Calculations on Pb2H2Cl4 (P21/c) with LDA yield a calculated band gap of 0.6 eV.
With PBEsol+DMFT, we obtain for L12 Fe3Ga (Pm-3m) (-2.25% uniaxial strain along [111]) a calculated band gap of 0.0 eV.
Calculations on Cs3MoO3Br3 (No. 146) with AM05 yield a calculated band gap of 2.7 eV.
Calculations on Rb3TcH6 (No. 225) with AM05 yield a calculated band gap of 0.0 eV.
Experimentally, Ar (fcc, Fm-3m) at ambient pressure has a band gap of 14.2 eV. With r2SCAN+D3(BJ), we obtain for fcc argon (No. 225) (at 3 GPa) a calculated band gap of 10.1 eV.
In experiments on unstrained Bi2O3 (α, monoclinic, P21/c), the band gap is 2.8 eV. With DSH, we obtain for bismuth sesquioxide (Bi2O3) (No. 159) ((0001) biaxial strain, ε = -2.4%) a calculated band gap of 2.6 eV.
With HSE12, we obtain for C6H8N2O4S (P21/m) a calculated band gap of 5.1 eV.
In experiments on BiNbO4 (phase not stated), the band gap is 2.6 eV. Calculations on bismuth orthoniobate (BiNbO4) (No. 36) with MVS yield a calculated band gap of 2.8 eV.
In experiments on C10H8 (P21/c), the band gap is 5.0 eV (lower end of the quoted range of measured gaps). Calculations on naphthalene (C10H8) with DSH yield a calculated band gap of 5.2 eV.
Calculations on Ba4Sn3Ge9 (No. 8) ([001] axis strained uniaxially by +0.8%) with HSE yield a calculated band gap of 0.0 eV.
Calculations on NiNbO3 (No. 167) with SCAN yield a calculated band gap of 0.0 eV.
Calculations on NbOBrI2 (C2/m) with HSE06+D3 yield a calculated band gap of 1.5 eV.